DFT results

formula	symmetry	system	functional	result	observed
K2NiF4-type ZrBa₂O₄	-	-	r2SCAN+rVV10	net magnetization 0.00 Bohr magnetons per atom	-
La₄P₃Br	Cmmm, No. 65	-	DFT-r2SCAN	volume per atom 28.1 Å³/atom	-
Na₄GeO₄	P1̄, No. 2	-	a learned potential, Reuss's bound at 300 K, on a structure that the potential relaxed and DFT didn't	MLIP-predicted bulk modulus (Reuss average) at 300 K 55.6 GPa	-
CuTl2P	R3m	-	Eliashberg theory (on r2SCAN's linear response, with PBEsol's spin-orbit correction)	r2SCAN electronic specific heat coefficient γ, including any spin-orbit correction 2.67 mJ/(mol K²); superconducting transition temperature from anisotropic Eliashberg theory in r2SCAN, including any correction for spin-orbit coupling 1.3 K; electron-phonon coupling constant λ 0.62; superconducting critical temperature Tc from the isotropic Eliashberg equations 1.2 K; clean-limit λL (r2SCAN, SOC-corrected where applicable) 82 nm; clean-limit coherence length (r2SCAN, with any SOC correction) 503 nm	-
Mo₂VO₆	P4₂/mnm, No. 136	gap: HSE06, wavelength: 193, period: 100, width: 30, height: 250	Meep, on r2SCAN+U	wire grid polarizer transmission (193 nm) 12 %	-
Rb₂Sb₄S₇	P2₁/c, No. 14	-	r2SCAN+rVV10	volume per atom 28.1 Å³/atom	volume = 28.39 Å³/atom (diffraction)
Zn₅Fe₄	I4/mmm, No. 139	transition: Curie	r2SCAN linear response	mean-field Curie temperature from linear-response theory 1801 K; paramagnetic Curie temperature θp from linear-response theory 1801 K; width of the magnon spectrum calculated by linear response 733 meV	-
ZnNi₄La₂Si₃	P4̄m2, No. 115	-	DFT-r2SCAN	frequency increase Δω of the highest Raman mode on a linear contraction of 1% 16.5 cm⁻¹	-